Simulation summary

1. Na₂AgMnF₆ (Fm3̄m): PBEsol V/N 14.8 A^3/atom
2. Ba₂ScTaO₆ (P4/mmm), biaxial ε_∥ = +1%, (110) plane: PET-OMat-S (machine-learned potential) E_strain 2.453 meV atom⁻¹, average in-plane stress (tensile positive) 2.678 GPa
3. cubic Si₃N₄: PBEsol computed direct gap E_g,dir 3.256 eV; vs measured: band gap 5.05 eV (γ, spinel, direct)
4. Ga2AlN3 (P63mc): r2SCANh (remark: doubtful: it includes the strain energy of another functional's geometry) energy measured from that of the P3m1 ordering with an unlike-pair fraction of 33% 0.187 meV atom⁻¹
5. Ag₆ZnIn (P4/mmm): LDA (remark: doubtful: it includes the strain energy of another functional's geometry) ΔH_f 0.00 eV per atom
6. ordered ThNBr₀.₅Cl₀.₅ (P2₁/m), biaxial ε_∥ = +1.5%, (001) plane: r2SCAN+rVV10 CBM effective mass 0.69 m₀
7. Fe₂CoNi (P4/mmm), at 5 GPa: PBEsol unit cell dimension a 2.864 angstrom, c 15.70 angstrom, mass per unit volume 8.868 g/cm3, mean NN distance 2.408 angstrom, d_min(Fe–first shell) 2.396 angstrom, maximum first-shell bond length around iron 2.864 angstrom
8. TaSi₂C₃ (Imm2): SevenNet-l3i5 (machine-learned potential) V/N 11.6 A^3/atom
9. sudburyite (PdSb): MACE-MPA-0 (machine-learned potential) V/N 21.1 A^3/atom; vs measured: volume 20.10 Å³/atom (diffraction)
10. HfS₃ (P2₁/m): PBE+D3(BJ) mean distance d_avg of the 8 nearest atoms from the Hf site 2.606 angstrom
11. ZnGeN₂ (R3̄m): GW (G0W0@PBE) computed direct gap E_g,dir 1.882 eV; vs measured: ZnGeN2 (Pna21): band gap 3.4 eV (photoluminescence)
12. CoPd (R-3m), at 4.5 GPa: PBEsol total magnetic moment per atom 1.07 μ_B/atom; vs measured: CoPd (Fm-3m) at ambient pressure: saturation moment per atom 1.16 μB (extrapolated to 0 K and infinite field, magnetic induction)
13. GeC (Imm2): LDA (remark: doubtful: it includes the strain energy of another functional's geometry) ΔH_f 0.80 eV per atom
14. GaAs: PET-OMAD-S (machine-learned potential) incompressibility 64 GPa; vs measured: bulk modulus 74.8 GPa
15. Fe₂Te₃O₈ (C2/c): PBE+U largest local magnetic moment (spin contribution) 3.740 μ_B
16. MnCo₄In (P6₃mc): PBE unit cell dimension a 4.799 angstrom, c 7.806 angstrom
17. RuCo₃GeSi₃ (R3): r²SCAN V/N 11.7 A^3/atom
18. wurtzite CuCl (P6₃mc), -1.6% uniaxial deformation along [11̄00]: LDA harmonic average of the effective mass of holes over crystal directions 0.716 m₀; vs measured: unstrained CuCl (F-43m): hole mass 2 m_e
19. FeCo3 (P4/mmm): r²SCAN DOS near E_F (about ±0.2 eV) 0.631 states/eV per atom, Fermi velocity averaged over the Fermi surface 4.224 10⁵ m/s, spin polarisation of the electronic states near the Fermi level -63.34 %, largest local magnetic moment (spin contribution) 2.833 μ_B
20. ordered Cd₀.₅Zn₀.₅Se (P3m1): vdW-DF2 shear modulus (VRH average) 15.45 GPa, polycrystalline Young's modulus (Hill) 41.22 GPa, elastic constant C11 61.81 GPa, elastic constant C12 32.85 GPa, elastic constant C13 26.28 GPa
21. GeCN2O (P21), +0.75% shear strain between [100] and [010]: PBEsol mean NN distance 1.511 angstrom, d_min(N–first shell) 1.443 angstrom, maximum first-shell bond length around nitrogen 1.474 angstrom
22. SnGeSiN₄ (Pm), biaxial ε_∥ = -3.6%, (100) plane: PBEsol CBM effective mass 0.32 m₀
23. ordered Na₀.₅Li₀.₅FeF₃ (Amm2), under uniaxial strain of +2% in the [001] direction, other dimensions fixed: PBEsol mean NN distance 2.078 angstrom, d_min(Fe–first shell) 2.051 angstrom, maximum first-shell bond length around iron 2.083 angstrom
24. YSb₃Te₆ (Cm), same cell size and shape as BiSb₃Te₆: PBE+D3(BJ) (remark: doubtful: the gap is so narrow that the bands may be inverted) CBM effective mass 0.17 m₀